* Hf$_2$WGa$_3$ [No. 166], keeping the Hf$_2$WAl$_3$ lattice: hybrid DFT (HSE06) calculated electronic band gap 0.00 eV
* BeHgS$_2$ [No. 160]: hybrid DFT (HSE06) calculated electronic band gap 1.82 eV
* monoclinic NiP$_2$ [No. 15], biaxial ε$_∥$ = -1.5%, (010) plane: DFT (r2SCAN) calculated electronic band gap 0.47 eV; vs measured: unstrained NiP2 (monoclinic, C2/c): band gap = 0.5 eV (polycrystal, thermal gap, extrapolated to 0 K, resistivity versus temperature)
* ordered Sr$_{0.5}$Ca$_{0.5}$O [No. 166], biaxial ε$_∥$ = -4.5%, (11-20) plane: DFT (PBEsol) calculated electronic band gap 3.00 eV
* SrPtSeO6 [P312]: hybrid DFT (HSE06) calculated electronic band gap 4.04 eV
* Ba$_2$Ca$_2$SiGeSe$_8$ [No. 6], keeping the Ba$_2$Ca$_2$SiGeS$_8$ lattice: hybrid DFT (HSE06) calculated electronic band gap 2.43 eV
* hexagonal delafossite YCuO$_2$, biaxial ε$_∥$ = -1%, (0001) plane: DD-PBE0 calculated electronic band gap 4.41 eV; vs measured: unstrained YCuO2 (phase not stated): optical gap = 3.5 eV
* zincite (ZnO), biaxial ε$_∥$ = -2%, (10-10) plane: hybrid DFT (HSE06) calculated electronic band gap 2.52 eV; vs measured: unstrained ZnO (P63mc): band gap = 3.2 eV (300 K)
* Pb$_2$LaNbO$_6$ [No. 87]: DFT (LDA) calculated electronic band gap 1.49 eV
* InAl$_2$AsSb$_2$ [No. 156]: PBE0 calculated electronic band gap 1.04 eV
* HgMnSeTe [No. 156]: hybrid DFT (HSE06) (remark: not the ground state; doubtful) calculated electronic band gap 0.28 eV
* TiAs [No. 187]: DFT (LDA) calculated electronic band gap 0.00 eV; vs measured: TiAs (P63/mmc): band gap = 0 eV (metallic, no gap)
* K$_2$CdPbO$_4$ [No. 10]: hybrid DFT (HSE06) calculated electronic band gap 2.24 eV
* Lu2Si2S7 [C2/m]: hybrid DFT (HSE06) calculated electronic band gap 2.55 eV
* half-Heusler TiIrAs [F-43m]: hybrid DFT (HSE06) calculated electronic band gap 1.65 eV
* ZnTe [No. 216], at a pressure of 4 GPa: DFT (PBEsol) calculated electronic band gap 1.57 eV; vs measured: ZnTe (F-43m) at ambient pressure: band gap = 2.26 eV (298 K)
* YAg$_2$GaS$_4$ [No. 82]: HSE12s calculated electronic band gap 2.88 eV
* HfSnO4 [Cmmm], 1 + 1 superlattice: B1WC calculated electronic band gap 3.84 eV
* rutile WO$_2$ [No. 136], biaxial ε$_∥$ = +1%, (100) plane: hybrid DFT (HSE06) calculated electronic band gap 0.00 eV
* BaAgGa$_3$ [No. 119], keeping the BaMgGa$_3$ lattice: hybrid DFT (HSE06) calculated electronic band gap 0.00 eV
* In$_6$WO$_{12}$ [No. 148], biaxial ε$_∥$ = -1.5%, (0001) plane: B3LYP calculated electronic band gap 4.12 eV
* AgCu3 [Pmmm]: SCAN calculated electronic band gap 0.00 eV
* BaAu$_2$Ni [No. 166]: DFT (r2SCAN) calculated electronic band gap 0.00 eV
* Pd4CuIn3 [P4/mmm], on the lattice of Pd4CuAl3: hybrid DFT (HSE06) calculated electronic band gap 0.00 eV